r2SCANh gives Li1 Rh1 S1 Se1 (P-3m1, #164) a volume of 16.8 Å³/atom.
r2SCAN+rVV10 gives Zn2P2S6 (C2/m) a volume of 19.8 Å³/atom.
rev-vdW-DF2 gives ReTe2 (P-1) a volume of 25.7 Å³/atom.
r²SCAN gives Ac1 F6 Li2 Rb1 (Fm-3m, #225) (spin-unpolarized) a volume of 11.9 Å³/atom.
r2SCAN+rVV10 gives Ba1 Ni1 S2 (P4/nmm, #129) a volume of 21.9 Å³/atom. Experimentally, it has a volume of 21.82 Å³/atom (diffraction).
GGA-PBE predicts that LuMnCoB2 (I-4m2) has a volume of 11.2 Å³/atom.
r²SCAN predicts that Hf1 O4 Pb1 (Pca2_1, #29) has a volume of 12.9 Å³/atom.
r²SCAN predicts that Al1 Cd2 Li2 P3 (Imm2, #44) has a volume of 19.2 Å³/atom.
r2SCAN+D4 predicts that Bi(TeO3)F (P21/c) has a volume of 15.4 Å³/atom.
GGA-PBEsol predicts that K1 Sc1 Te2 (R-3m, #166) has a volume of 31.3 Å³/atom.
r²SCAN gives B1 O5 Si1 Tb1 (P2_1/c, #14) a volume of 10.6 Å³/atom.
r²SCAN predicts that Cl2 Na2 Pb1 S1 (I4/mmm, #139) has a volume of 24.5 Å³/atom.
r2SCAN+rVV10 gives Bi1 O1 S2 Y1 (P4/nmm, #129) a volume of 21.2 Å³/atom.
r²SCAN predicts that As1 Ca2 Ni1 (Cmcm, #63) has a volume of 21.1 Å³/atom.
r²SCAN predicts that Be1 Ir1 Si1 (Pnma, #62) has a volume of 12.0 Å³/atom.
r2SCAN+rVV10 gives Cs2MgH4 (C2/m) a volume of 22.8 Å³/atom. Measurements on Cs2MgH4 (Pnma) find a volume of 23.59 Å³/atom (diffraction).